{"formula": "rhombohedral MoCs₃O₃H₃", "sg": "R3", "case": "lattice fixed to that of Cs₃MoO₃F₃", "xc": "HSE06", "theoretical energy gap [eV]": 3.98}
{"formula": "tetragonal TlNa₂PS₄", "sg": "I-42m", "xc": "MS2", "theoretical energy gap [eV]": 3.12}
{"formula": "orthorhombic VSc₂AsO₈", "sg": "Amm2", "case": "lattice fixed to that of Sc₂NbVO₈", "xc": "PBEsol", "theoretical energy gap [eV]": 3.07}
{"formula": "trigonal Al₂Au₂Ni₂ZrHf", "sg": "P3m1", "xc": "HSE06", "theoretical energy gap [eV]": 0.00}
{"formula": "rhombohedral Sb2Te3", "sg": "R-3m", "xc": "LDA", "remark": "doubtful: the gap is so narrow that the bands may be crossed or inverted", "theoretical energy gap [eV]": 0.04, "measured": "band gap 0.28 eV"}
{"formula": "orthorhombic Cd₃GeS₃Te", "sg": "Amm2", "case": "-1.5% biaxial strain parallel to (001)", "xc": "LDA", "theoretical energy gap [eV]": 0.68}
{"formula": "orthorhombic Pb₂SO", "sg": "Pmma", "xc": "HSE06", "theoretical energy gap [eV]": 0.00}
{"formula": "monoclinic Ga₄NP₂As", "sg": "Pm", "xc": "LDA", "theoretical energy gap [eV]": 0.00}
{"formula": "monoclinic CrTi₂Zr₂N₅", "sg": "Cm", "case": "spin-parallel state", "xc": "sX-LDA", "theoretical energy gap [eV]": 0.00}
{"formula": "monoclinic C₁₆H₁₀ZnN₄S₄", "sg": "C2", "xc": "LDA", "theoretical energy gap [eV]": 2.58}
{"formula": "monoclinic Mo₃S₂Se₄", "sg": "Cm", "case": "+0.75% biaxial strain parallel to (001)", "xc": "GFN1-xTB (tight binding)", "theoretical energy gap [eV]": 1.32}
{"formula": "ZrTi2Si2", "sg": "P4/mbm", "xc": "OFR2", "theoretical energy gap [eV]": 0.00}
{"formula": "orthorhombic niobium monoarsenide (NbAs)", "sg": "Cmcm", "xc": "HSE06", "theoretical energy gap [eV]": 0.00, "measured": "NbAs (I41md): band gap 0 eV (a metal, no gap)"}
{"formula": "monoclinic NiPt₄Co₂Fe", "sg": "P2/m", "case": "+0.5% biaxial strain parallel to (100)", "xc": "N12", "theoretical energy gap [eV]": 0.00}
{"formula": "Pt3PdSe8", "sg": "R-3m", "xc": "BEEF-vdW", "theoretical energy gap [eV]": 0.23}
{"formula": "orthorhombic Al₃GaP₂As₂", "sg": "Amm2", "xc": "HSE06", "theoretical energy gap [eV]": 1.90}
{"formula": "tetragonal Nb₅LaK₂O₁₅", "sg": "P4/mbm", "case": "-3.6% equibiaxial strain in (001), other strain components zero", "xc": "GW (G0W0 from r2SCAN)", "theoretical energy gap [eV]": 3.28}
{"formula": "orthorhombic PtPdB", "sg": "Pmn2₁", "xc": "HSE06", "theoretical energy gap [eV]": 0.00}
{"formula": "monoclinic BiGa₂Ag₃Se₆", "sg": "C2/m", "xc": "HSE06", "remark": "doubtful", "theoretical energy gap [eV]": 0.27}
{"formula": "tetragonal WHfO₄", "sg": "P4/nmm", "case": "+1% biaxial strain parallel to (001)", "xc": "r2SCAN", "theoretical energy gap [eV]": 0.00}
{"formula": "Pb2SSe", "sg": "R3m", "xc": "LDA (VWN)", "theoretical energy gap [eV]": 0.99, "measured": "PbS0.5Se0.5 (alloy, Fm-3m): band gap 0.33 eV (300 K)"}
{"formula": "Nb6Co7", "sg": "R-3m", "case": "on the lattice of Nb6Pd7", "xc": "MS1", "theoretical energy gap [eV]": 0.00}
{"formula": "LaPtSbO6", "sg": "P312", "case": "-2.4% biaxial strain in the (10-10) plane, other dimensions held", "xc": "B3LYP", "theoretical energy gap [eV]": 4.62}
{"formula": "carbon dioxide-III", "case": "+1.5% biaxial strain parallel to (010)", "xc": "PBEsol+D3", "remark": "doubtful: the cell isn't fully relaxed", "theoretical energy gap [eV]": 6.65}
{"formula": "monoclinic In₃AsS₃", "sg": "Cm", "xc": "MGGAC", "theoretical energy gap [eV]": 1.32}
{"formula": "trigonal In₂AgNi₂", "sg": "P3m1", "xc": "PBEsol+DMFT", "theoretical energy gap [eV]": 0.00}
{"formula": "rhombohedral Al₂Ga₂Lu₃N₇", "sg": "R3m", "xc": "r2SCAN+SOC", "theoretical energy gap [eV]": 0.84}
{"formula": "trigonal Si₃C₂Sn", "sg": "P3m1", "case": "at p = 4 GPa", "xc": "HSE06", "theoretical energy gap [eV]": 0.00}
{"formula": "GaInO3", "sg": "Cmcm", "xc": "HSE06", "theoretical energy gap [eV]": 2.73, "measured": "GaInO3 (β-Ga2O3 type, C2/m): band gap 3.3 eV (approximate)"}
{"formula": "In2W3O12", "sg": "Pbcn", "case": "+3% biaxial strain in the (001) plane", "xc": "r2SCAN+D3(BJ)+SOC", "theoretical energy gap [eV]": 4.98}
{"formula": "tetragonal BiBa₂H", "sg": "P4/nmm", "xc": "HSE06", "theoretical energy gap [eV]": 1.16}
{"formula": "triclinic C₉H₆FNO₃Te", "sg": "P-1", "xc": "r2SCAN+D3(BJ)-ATM", "theoretical energy gap [eV]": 1.64}